MACE-MPA-0 (machine-learned potential) run on Co4GeSi3 [R3], -2% uniaxial strain along [1-100] finished: strain energy per atom = 4.556 meV/atom, σ (uniaxial, tension positive) = -6.628 GPa
r2SCAN meta-GGA run on NaAuRe2O8 [No. 82] finished: V/N = 13.9 Å³/atom
DFT (PBE) run on NbW2Mo2 [No. 8], under biaxial strain of +1.2% in the (001) plane finished: DOS within ~0.2 eV of E_F = 0.473 states/eV per atom, strain energy per atom = 5.542 meV/atom, mean in-plane stress σ_∥ (positive = tensile) = 4.809 GPa
DFT (PBE) run on iron [No. 225] (remark: doubtful) finished: K_0 = 284 GPa; vs observed: Fe (Im-3m): bulk modulus 168.3 GPa (300 K)
SevenNet-0 (machine-learned potential) run on Na2CoFeO4 [No. 164] finished: V/N = 10.9 Å³/atom
optB88-vdW run on PtPd3Ge2Si2 [No. 6], applied [010]–[001] shear of +6.75% finished: DOS within ~0.2 eV of E_F = 0.285 states/eV per atom, strain energy per atom = 14.56 meV/atom, shear stress τ = 4.191 GPa
DFT-LDA run on cubic magnesium germanide finished: K_0 = 57 GPa; vs observed: bulk modulus 54.6 GPa (Voigt average from measured stiffnesses)
DFT (PBEsol) run on sodium iodide [No. 225], under biaxial strain of +1.6% in the (110) plane finished: V/N = 33.3 Å³/atom; vs observed: unstrained NaI (Fm-3m): volume 33.90 Å³/atom (diffraction)